First-principles data

1. ScGa2RhO6 (space group P21/m): r2SCAN volume 11.4 Å³/atom
2. ordered In0.5Al0.5Sb (space group Pmc21): r2SCAN+rVV10 net spin moment 0.00 μB/atom
3. Cs2Zr9Ru12Al5Sb2 (space group P-4m2): PBEsol E_form -0.61 eV atom⁻¹
4. SnGeO4 (space group Cmmm): HSE06 E_form -1.64 eV atom⁻¹
5. CaY6Nb6O18 (space group R-3), neutral point defect V_Nb: r2SCAN total magnetic moment change ΔM upon vacancy formation 1 μB
6. RhIrGa2 (space group P4/mmm): r2SCAN ρ_calc 13.15 g/cm^3, decomposition energy ΔEd (compound minus competing phases) 4 meV atom⁻¹, cohesion energy 5.12 eV atom⁻¹, density of states at the Fermi level 0.43 per eV per atom
7. MgZnTe2 (space group I-42d): r2SCAN volume 31.1 Å³/atom
8. pyrite iridium ditelluride: r2SCAN+rVV10 volume 22.6 Å³/atom [expt.: IrTe2 (C2): volume = 23.77 Å³/atom (100 K, diffraction)]
9. CsAg2VSe3S (space group P1): G0W0 with spin-orbit coupling theoretical band gap 1.92 eV
10. WMo3BC3 (space group P-6m2): r2SCAN bulk modulus B0 346 GPa
11. Cu28SiO4 (110) surface (space group P-43m): r2SCAN surface energy γ 1.41 J m⁻²
12. CaPbMg14Te16 (space group P-4m2), point defect H_i: the study of a defect in DD-RSH-CAM (with r2SCAN's lattice and size correction) DD-RSH-CAM formation energy of H_i⁺ at the VBM referenced to H2 gas 1.15 eV
13. Al8Si (space group I4/mmm): r2SCAN net spin moment 0.00 μB/atom
14. Na2Sc6Hf3N6 (space group P63/mmc): r2SCAN+rVV10 volume 15.6 Å³/atom
15. BaY2Hf3Te3 (space group I4/mmm): r2SCAN shear modulus 28 GPa, Young's modulus E 72 GPa
16. BaLaCuThS5 (space group Fmmm): r2SCAN ρ_calc 5.76 g/cm^3, decomposition energy ΔEd (compound minus competing phases) 15 meV atom⁻¹, cohesion energy 5.49 eV atom⁻¹
17. Mo3N4 (space group Pm-3m): PBEsol shear modulus 142 GPa, Young's modulus E 375 GPa
18. FeTa2O6 (space group P42/mnm): r2SCAN+U E_form -2.87 eV atom⁻¹
19. TaVN2 (20-21) surface (space group P-6m2): r2SCAN surface energy γ 2.93 J m⁻²
20. Au4Sb4P8IF47 (space group P1): HSE06+D3 E_form -2.24 eV atom⁻¹
21. SrCa2O2(O2) (space group P4/nmm): r2SCAN bulk modulus B0 97 GPa
22. Ba2CaO2I2 (space group I4/mmm): r2SCAN bulk modulus B0 27 GPa
23. Li2NbNi5Sb2 (space group I4/mmm): r2SCAN E_form -0.33 eV atom⁻¹
24. BaSiH4 (space group Pnma): HSE06 theoretical Eg^dir 2.37 eV